Computed values

NiFe2Se4 (space group C2/m); PBEsol; volume per atom: 15.5 Å3/atom
CsZnCd₃PAs₂ (space group Fmmm); r²SCAN; volume per atom: 26.3 Å3/atom
Cd4Ge4As3P5 (space group Cm); PET-OMAD-S (machine-learned potential); volume per atom: 23.8 Å3/atom
Sc4Pd2CuIn (space group R-3m); PBEsol; volume per atom: 18.2 Å3/atom
HfTiZrS3Se3 (space group R3); LDA; volume per atom: 20.8 Å3/atom
YTiNbIr₂ (space group I-4m2); r2SCAN+SOC; volume per atom: 19.8 Å3/atom
YAlCO (space group R-3m); r2SCAN+D3(BJ)-ATM; volume per atom: 13.3 Å3/atom
ZrGaSe (space group P4/nmm); MACE-MPA-0 (machine-learned potential); volume per atom: 19.7 Å3/atom
zinc-blende BeO; HSE06; volume per atom: 6.8 Å3/atom; vs experiment: BeO (P63mc): volume 6.90 Å³/atom (diffraction)
ZrNb₂N (space group P4/nmm); PBEsol; volume per atom: 15.0 Å3/atom
CaPbO3 (space group Pnma); r2SCAN+rVV10; volume per atom: 13.5 Å3/atom
HfZrTiSnS₈ (space group P2/m); rev-vdW-DF2; volume per atom: 21.6 Å3/atom
Sc₃NiZn₂ (space group P2/m); HSE06; volume per atom: 17.8 Å3/atom
Ni₂Pd₂Cu (space group Cmcm); HSE06 (remark: doubtful: the cell isn't fully relaxed); volume per atom: 13.3 Å3/atom
Na₃Ba₂CaSb₂Bi (space group Amm2); PBEsol; volume per atom: 32.6 Å3/atom
HfTaNbWC₄ (space group Cm); PET-OMat-S (machine-learned potential); volume per atom: 11.4 Å3/atom
SbGaO₂Se (space group P4mm); r²SCAN; volume per atom: 16.5 Å3/atom
Ag3Bi3ZrS8 (space group R-3m); r²SCAN; volume per atom: 23.2 Å3/atom
InAlAsSb (space group P3m1); GAM; volume per atom: 30.9 Å3/atom
Cr2NiCN (space group Cmc21); SevenNet-0 (machine-learned potential); volume per atom: 8.9 Å3/atom
ferroelectric LiTaO₃; mBEEF; volume per atom: 10.4 Å3/atom; vs experiment: volume 10.56 Å³/atom (diffraction)
LiTl₂TiCl₆ (space group P-3m1); PBEsol; volume per atom: 24.4 Å3/atom
L12 YPd₃ (space group Pm-3m); r²SCAN; volume per atom: 17.2 Å3/atom; vs experiment: volume 16.74 Å³/atom (diffraction)
Ba₃ScO (space group Pm-3m); r²SCAN; volume per atom: 35.0 Å3/atom